DFT results

According to DFT-PBEsol, trigonal F6IrZn (P-31c) has a formation energy from the elements of -1.7 eV/atom.
At the DFT (LDA) level, trigonal Co5Ge2Ni2Si2 (P3m1) (+2% [11-20] uniaxial strain) shows an electronic DOS in a window of about ±0.4 eV centered on the Fermi energy of 0.918 states/eV per atom, a spin polarization around the Fermi energy of -11.15 % and a maximum local spin moment of 0.363 μB.
In experiments on Bi2S3 (Pnma), the electron mass is 0.76 m_e (polycrystal, 3.4e+19 carriers per cm³, 295 K). According to r2SCAN+D3(BJ), bismuthinite (Bi2S3) (Pnma) has an effective mass of electrons of 0.62 m_0.
At the mTASK level, monoclinic Al4S2Se3Te (Pm) shows an optical absorption threshold at 10 per micron of 4.024 eV, a spectral reflectance at 589 nm of 18.60 %, a RI at 589 nm of 2.512, a 589 nm extinction coefficient of 0.099, a RI at 193 nm of 3.086 and a 193 nm extinction coefficient of 1.338.
At the DFT (r2SCAN) level, Sr4TlV3O12 (I4/mmm) shows a maximum local spin moment of 0.900 μB.
At the DSH level, hexagonal GaHNaSb (P6_3mc) shows a calculated E_g^dir of 1.963 eV and a median of the optical transition energies of 4.382 eV.
According to PET-OMat-S (machine-learned potential), hexagonal N5Nb2V3 (P-6m2) has a formation energy from the elements of -1.1 eV/atom.
Experimentally, Ta2O5 (phase not stated) at ambient pressure has a refractive index of 2.28 (at 400 nm). According to TPSSh, Ta2O5 (C2/m) (at 6 GPa) has an optical absorption threshold at 10 per micron of 4.181 eV, a spectral reflectance at 589 nm of 14.88 %, a RI at 589 nm of 2.256, a 589 nm extinction coefficient of 0.000, a RI at 193 nm of 2.164 and a 193 nm extinction coefficient of 1.117.
According to PET-OMAD-S (machine-learned potential), NaLiZnTe2 (P3m1) (-1.5% biaxial strain in the (0001) plane) has a volume of 25 A^3/atom.
At the DFT-PBEsol level, rhombohedral GaInO6Sc2 (R3) (67% unlike-species pairs, R3 ordering) shows a relative energy vs. the R-3 ordering with 67% heteroatomic pairs of -3.627 meV per atom.
At the SCAN0 level, monoclinic F8Ga2Pd (C2/m) (at a pressure of 2 GPa) shows a calculated E_g^dir of 4.008 eV.
According to hybrid DFT (HSE06), orthorhombic Bi2O6Te (Aea2) (+1.5% biaxial (001) strain at constant perpendicular cell length) has a calculated E_g^dir of 2.639 eV.
According to DFT-PBEsol, trigonal Ga4NP3 (P3m1) (-1% [1-100] uniaxial strain) has an elastic strain energy of 0.667 meV per atom and an axial stress under uniaxial loading (tensile positive) of -1.293 GPa.
According to PET-OMat-S (machine-learned potential), hexagonal CCr2N (P-6m2) has a volume of 8 A^3/atom.
At the PET-OMAD-S (machine-learned potential) level, tetragonal BeCdGe2P4 (I-4) shows a C44 of 55.20 GPa, a ν_VRH of 0.271, a speed of sound (longitudinal, polycrystalline) of 5.749 km s⁻¹, an isotropic aggregate V_S of 3.224 km s⁻¹ and an elastic Debye temperature θ_D of 396.3 K.
According to AM05, tetragonal La4Se3Sn (I4/mmm) (-1.5% [110] uniaxial strain) has an electronic DOS in a window of about ±0.2 eV centered on the Fermi energy of 0.449 states/eV per atom.
At the MACE-MPA-0 (machine-learned potential) level, monoclinic CoFe2Ti3 (Cm) shows a B_0 of 153 GPa.
According to AM05, ScCoBC (Pm) (Pm order with 100% unlike pairs) (remark: doubtful: it includes the strain energy of another functional's geometry) has a ΔE relative to the Pmm2 configuration of -39.13 meV per atom.
According to DFT (LDA), rhombohedral CSe2 (carbon diselenide) (R-3c) (at a pressure of 1 GPa) has an effective mass of electrons of 1.11 m_0.
According to DFT-PBEsol, NaBaVF6 (P312) (-0.5% biaxial strain in the (0001) plane) has a net magnetic moment μ of 0.2 μ_B/atom.
According to rSCAN, AlB2-type titanium diboride (+2.4% [11-20] uniaxial strain) has an electronic DOS in a window of about ±0.2 eV centered on the Fermi energy of 0.131 states/eV per atom.
At the LDA (VWN) level, tetragonal thallium indium telluride shows a calculated E_g^dir of 0.622 eV.
At the GW (G0W0@r2SCAN) level, triclinic Ag4GeS6Si (P1) shows a calculated E_g^dir of 2.004 eV.
According to DFT-PBEsol, orthorhombic Al2FeLa3O9 (Cmmm) (+0.8% [010] uniaxial strain) (remark: doubtful) has an elastic strain energy of 0.679 meV per atom and an axial stress under uniaxial loading (tensile positive) of 2.466 GPa.